DFT results

We ran r2SCAN+rVV10 on U$_{3}$PaCs$_{4}$S$_{12}$ (Im-3m, No. 229) and found that its average volume per atom is 29 Å^3/atom. We ran DFT-r2SCAN on GaNbRu$_{2}$ (P4/mmm, No. 123) and found that its average volume per atom is 15 Å^3/atom. When HfSc$_{2}$S$_{5}$ (Cmcm, No. 63) is calculated with DFT-r2SCAN, the average volume per atom is 24 Å^3/atom. We ran r2SCAN+rVV10 on HgCs$_{2}$GeCl$_{6}$ (Fm-3m, No. 225) and found that its average volume per atom is 29 Å^3/atom. We ran DFT-r2SCAN on GaZrPt$_{2}$ (Fm-3m, No. 225) and found that its average volume per atom is 17 Å^3/atom. In experiments on EuI2 (P21/c), the volume is 41.04 Å³/atom (diffraction). When EuI2 (P21/c) is calculated with r2SCAN+rVV10, the average volume per atom is 40 Å^3/atom. When Al$_{2}$GaZnLa (I-4m2, No. 119) is calculated with DFT-r2SCAN, the average volume per atom is 20 Å^3/atom. When AgTeF$_{5}$ (Pnma, No. 62) is calculated with r2SCAN+rVV10, the average volume per atom is 14 Å^3/atom. We ran r2SCAN+U+rVV10 on NiNaRb$_{2}$Cl$_{6}$ (P-3m1, No. 164) and found that its average volume per atom is 26 Å^3/atom. We ran DFT-r2SCAN on IrCa$_{2}$Si$_{2}$ (P4/mbm, No. 127) and found that its average volume per atom is 19 Å^3/atom. We ran r2SCAN+U+rVV10 on V$_{2}$CrCl$_{6}$ (P-1, No. 2) and found that its average volume per atom is 22 Å^3/atom. We ran DFT-r2SCAN on EuNa$_{2}$P$_{4}$O$_{12}$ (P4/nbm, No. 125) and found that its average volume per atom is 13 Å^3/atom. When La2Y3Au2 (C2/m) is calculated with DFT-r2SCAN, the average volume per atom is 30 Å^3/atom. Experiment gives TmFeO3 (Pnma) a volume of 11.10 Å³/atom (diffraction). When TmFeO3 (P63cm) is calculated with r2SCAN+U, the average volume per atom is 12 Å^3/atom. We ran DFT-r2SCAN on AlInPd$_{3}$ (P2$_{1}$/m, No. 11) and found that its average volume per atom is 16 Å^3/atom. We ran DFT-r2SCAN on Sr3In2Ga3 (Cmcm) and found that its average volume per atom is 28 Å^3/atom.